First-principles data

Formula; Symmetry; System; Method; Atomic volume [Å^3/atom]; lab value
C6H14N4O4S2; P-1; at 2 GPa; r²SCAN+D4; 9; C6H14N4O4S2 (P-1) at ambient pressure: volume = 10.85 Å³/atom (300 K, diffraction)
RhPb2; Fm-3m; -; LDA; 23; RhPb2 (I4/mcm): volume = 21.64 Å³/atom (diffraction)
MnPt4Li3; Pmmm; -; r2SCAN; 14; -
ordered Ba0.25Ca0.75S; Cmmm; -; PET-OMat-S (machine-learned potential); 26; -
CuNb2Sb3; P-4m2; -; MACE-MPA-0 (machine-learned potential); 20; -
Nb8Sn3AuC4; Imm2; at 1.5 GPa; r²SCAN+SOC; 16; -
Ti2CuAl2; R3m; -1% uniaxial strain along [0001]; EAM (force field); 16; -
SeO2; Pmc21; -; PET-OMAD-S+D3(BJ) (machine-learned potential); 14; SeO2 (P42/mbc): volume = 14.75 Å³/atom (286 K, diffraction)
KScRu2O6; P4/mmm; -; PBEsol; 11; -
YPd5Al2; I4/mmm; at 10 GPa; PBEsol; 15; -
HfSnS2Se2; P-3m1; -; rev-vdW-DF2; 24; -
CuSnSb; F-43m; -; PBEsol; 22; -
Sr2HfPtO6; Fm-3m; at 5 GPa; MACE-MPA-0 (machine-learned potential); 13; -
Co5Pt2Pd; R3m; spins ferromagnetic; PBEsol; 12; -
ZnSe; P42/mnm; +0.75% biaxial strain in the (100) plane; MACE-MPA-0 (machine-learned potential); 25; unstrained ZnSe (F-43m): volume = 22.55 Å³/atom (diffraction)
IrCu5; R32; -2.25% biaxial strain in the (10-10) plane; PET-MAD-S 1.6 (machine-learned potential); 12; -
Li2CdSiSe3Te; Cm; -; MACE-MPA-0 (machine-learned potential); 26; -
Li2CdIn; F-43m; -; r2SCAN; 19; -
W2MoReSe8; Imm2; -; rev-vdW-DF2; 20; -
ZrPd3Ge4; Pm; -; PBEsol; 17; -
AlB4N5; I-4; -; TPSS; 7; -
CsKZn2Bi2; P-3m1; -; PET-OMat-S (machine-learned potential); 38; -
In5GaP4Sb2; Cm; +1.6% biaxial strain in the (001) plane; r2SCAN; 28; -
WMo2Ru2; I4mm; -; r2SCAN; 15; -
Ag3Cu2NiSn2; R3m; at 16 GPa; r2SCAN; 15; -
Zn2GaBiO6; R3; -; PBEsol; 11; -
AlCo2Cu5; C2/m; -; EAM (force field); 12; -
Ti2Ag; I4/mmm; -; r2SCAN; 17; -
NaRhS2; P-3m1; -; r²SCAN-L; 18; -
Ni7Ga3; C2/m; -; PBEsol; 11; -
Ta2Co2Ag; P4/mbm; -; vdW-DF3-opt2; 14; -
CaMgZn2Se4; Amm2; -; PBEsol; 27; -